triclinic C22H16N6O10Zn in P-1 / r2SCAN+rVV10 / field gradient Vzz (Zn) 4.16 ×10²¹ V/m² / field gradient's asymmetry (Zn) 0.29 / quadrupole coupling size (Zn) 12.3 MHz / highest NQR line (Zn) 3.62 MHz
monoclinic HgIF in P21/m / r2SCAN with spin–orbit coupling / valence spin splitting 0.00 meV / valence spin splitting coefficient α 0.00 eV Å / conduction spin splitting 0.00 meV / conduction spin splitting coefficient α 0.00 eV Å
tetragonal PtAg2Au9 in P4/mmm / r²SCAN / states at the Fermi level per eV per atom of its element (Pt 5d) 0.25 / states at the Fermi level per eV per atom of its element (Ag 4d) 0.031 / states at the Fermi level per eV per atom of its element (Au 5d) 0.080
orthorhombic ZrCr2CP in Cmcm / r²SCAN / shear modulus 101 GPa / Young's modulus 258 GPa / Poisson ratio 0.27 / density 6.25 g/cm³ / hydrostatic bulk modulus 189 GPa / universal anisotropy index 0.21
Ba2Pd3Sn in R-3m / r²SCAN / interband ε2 (0.5 eV) 31 / interband ε2 (0.75 eV) 35 / interband ε2 (1 eV) 27 / interband ε2 (1.25 eV) 25 / interband ε2 (1.5 eV) 16 / interband ε2 (2 eV) 10
trigonal PtAgSn2 in P-3m1 / r²SCAN / colour CIELAB (L*) 87 / colour CIELAB (a*) -1 / colour CIELAB (b*) 4 / colour CIELAB (C*) 4
orthorhombic Cs5NbO4F2 in Amm2 / r2SCAN+rVV10 / field gradient Vzz (Nb) 0.88 ×10²¹ V/m² / field gradient's asymmetry (Nb) 0.85 / quadrupole coupling size (Nb) 6.79 MHz / highest NQR line (Nb) 1.06 MHz / field gradient Vzz (F) 0.97 ×10²¹ V/m² / field gradient's asymmetry (F) 0.54
orthorhombic Sc2Mg3Cu2 in Cmmm / r²SCAN / formation energy -0.2 eV per atom
LiZnGe in P-6m2 / r²SCAN / volume 16 Å³ per atom [lab value: volume = 16.49 Å³/atom (diffraction)]
hexagonal LaMnNi3Al in P-6m2 / r²SCAN / electrons per atom (filled shells, La 5d) 2.5 / band centre from the Fermi level (filled shells, La 5d) -2.73 eV / electrons per atom (filled shells, La 4f) 0.2 / band centre from the Fermi level (filled shells, La 4f) -1.81 eV / electrons per atom (filled shells, Mn 3d) 5.6 / band centre from the Fermi level (filled shells, Mn 3d) -2.92 eV
triclinic RbPuGe2Cl8 in P-1 / r2SCAN+rVV10 / electron mass (at 14° from [1−10]) 12 m_e
triclinic C12H12Cl4N2O2Pu in P-1 / HSE / computed least direct gap 2.56 eV
triclinic Bi14PdBr16 in P-1 / r2SCAN+rVV10 / mean Bader basin volume (Bi) 30.8 Å³ / mean Bader basin volume (Pd) 20.3 Å³ / mean Bader basin volume (Br) 38.5 Å³
trigonal YbAl2C2 in P-3m1 / r²SCAN / sizes of spin moments (with spin-orbit coupling, Yb) 0.15 μB / net spin moment (with spin-orbit coupling) 0.12 μB per formula unit
hexagonal YbPtAs in P63/mmc / r²SCAN / mean Bader basin volume (Yb) 15.4 Å³ / mean Bader basin volume (Pt) 24.5 Å³ / mean Bader basin volume (As) 21.4 Å³
cubic MgCoRuSi in F-43m / r²SCAN / nearest neighbours (Co–Si) 2.52 Å / nearest neighbours (Mg–Co) 2.52 Å / nearest neighbours (Mg–Ru) 2.52 Å
Na3TiV3O8 in C2/m / r2SCAN+U shifted to the HSE06 gap / computed onset above band gap 0.53 eV / onset of direct absorption at 10 per μm 2.93 eV / direct absorption at 589 nm 0.00 per μm / efficiency of an ideal solar cell 0.5 μm thick by direct absorption 4.9 %
trigonal YAlTeO6 in P-31c / r²SCAN / bulk modulus 166 GPa
monoclinic Y2Ru2Al in C2/c / r²SCAN / field gradient Vzz (Y) 7.08 ×10²¹ V/m² / field gradient's asymmetry (Y) 0.91 / field gradient Vzz (Ru) -8.35 ×10²¹ V/m² / field gradient's asymmetry (Ru) 0.38 / quadrupole coupling size (Ru) 92.9 MHz / highest NQR line (Ru) 27.1 MHz
tetragonal Ni5AlP in P4/mmm / r²SCAN / absorption of a small sphere in water (400 to 700 nm) 18 μm²/μm³ / absorption of a small sphere in water (700 to 1350 nm) 3.0 μm²/μm³
triclinic MgNi4CoO8 in P-1 / r2SCAN+U / quadrupole coupling size (Co) 162 MHz / highest NQR line (Co) 34.6 MHz
monoclinic KSrB5O9 in P21/c / HSE / computed least direct gap 7.00 eV / computed band gap with spin-orbit coupling 6.94 eV
tetragonal K4Mn3Cl10 in I4/mmm / r2SCAN+U+rVV10 shifted to the HSE06 gap / refractive index at long wavelengths 1.70 / electronic permittivity 2.89 / refractive index at 589 nm 1.73 / birefringence at long wavelengths 0.003 / birefringence at 589 nm 0.004 / Abbe number 39
Sc6ZrS8 in Fm-3m / r²SCAN / states at the Fermi level 0.48 per eV per atom